DFT results

With DFT (PBE), we obtain for a sheet of PbO (remark: without LO-TO splitting) an ω_max(Γ) of 454 1/cm.
Calculations on RbAgI2 [P-3m1] with DFT (PBE) (remark: without LO-TO splitting) yield an ω_max(Γ) of 89 1/cm.
With PET-OMat-S (machine-learned potential), we obtain for Ni3PtGeSi [P3m1] (remark: without LO-TO splitting) an ω_max(Γ) of 348 1/cm.
With vdW-DF-cx, we obtain for VTa2C3 [P-6] (remark: without LO-TO splitting) an ω_max(Γ) of 817 1/cm.
With PET-OMat-S (machine-learned potential), we obtain for ScGaN2 [P4/mmm] (remark: without LO-TO splitting) an ω_max(Γ) of 537 1/cm.
Calculations on Al2Mo [I4/mmm] with DFT (PBE) (remark: without LO-TO splitting) yield an ω_max(Γ) of 300 1/cm.
Calculations on Ca5Cl2Br8 [P4/n] with PET-OMAD-S (machine-learned potential) (remark: without LO-TO splitting) yield an ω_max(Γ) of 224 1/cm.
With DFT (PBEsol), we obtain for ordered Sc0.5Al0.5N [R3m] (keeping the GaAlN2 lattice) (remark: without LO-TO splitting) an ω_max(Γ) of 809 1/cm.
Calculations on Mo2NbN3 [P-3m1] with MACE-MPA-0 (machine-learned potential) (remark: without LO-TO splitting) yield an ω_max(Γ) of 605 1/cm.
Calculations on AlPd2Mn [Fm-3m] (keeping the MnCu2Al lattice) with PET-OMat-S (machine-learned potential) (remark: without LO-TO splitting) yield an ω_max(Γ) of 318 1/cm.
With PBE+D3(BJ), we obtain for PbSrAsI [Pmm2] (remark: without LO-TO splitting) an ω_max(Γ) of 178 1/cm.
Calculations on SiO2 [C2/c] with DFT (PBEsol) (remark: without LO-TO splitting) yield an ω_max(Γ) of 1238 1/cm. Experiment gives SiO2 (rutile (stishovite), P42/mnm) a highest zone-centre phonon of 967 cm⁻¹ (Raman scattering).
With DFT (PBEsol), we obtain for L12 Ag3Au [Pm-3m] (remark: without LO-TO splitting) an ω_max(Γ) of 174 1/cm.
With DFT (PBE), we obtain for ordered AlP0.75As0.25 [Amm2] (remark: without LO-TO splitting) an ω_max(Γ) of 418 1/cm.
With MACE-MPA-0 (machine-learned potential), we obtain for ordered PbZr0.6Hf0.4O3 [R3m] (remark: without LO-TO splitting) an ω_max(Γ) of 747 1/cm.
Calculations on SnMgN2 [P3m1] with DFT (PBE) (remark: without LO-TO splitting) yield an ω_max(Γ) of 639 1/cm.
With MACE-MPA-0 (machine-learned potential), we obtain for Sr2K5P3 [Fmmm] (remark: without LO-TO splitting) an ω_max(Γ) of 201 1/cm.
With MACE-MPA-0 (machine-learned potential), we obtain for Au2NiSn [Fm-3m] (remark: without LO-TO splitting) an ω_max(Γ) of 128 1/cm.
Calculations on NiPdCoFe [Pmmm] with EAM (force field) (remark: without LO-TO splitting) yield an ω_max(Γ) of 268 1/cm.
With PET-OMat-S (machine-learned potential), we obtain for NiAs-type NiTe (-1% [0001] uniaxial strain) (remark: without LO-TO splitting) an ω_max(Γ) of 202 1/cm.
Calculations on ordered Cd0.5Zn0.5O [P3m1] ((0001) biaxial strain, ε = -1%) with MACE-MPA-0+D3(BJ) (machine-learned potential) (remark: without LO-TO splitting) yield an ω_max(Γ) of 542 1/cm.
With PBE+SOC, we obtain for double perovskite YNaCs2Br6 (remark: without LO-TO splitting) an ω_max(Γ) of 187 1/cm.
With PET-OMat-S (machine-learned potential), we obtain for Sn3SSeTe [Imm2] (remark: without LO-TO splitting) an ω_max(Γ) of 163 1/cm.
Calculations on CdPbSeTe [P3m1] with DFT (PBE) (remark: without LO-TO splitting) yield an ω_max(Γ) of 158 1/cm.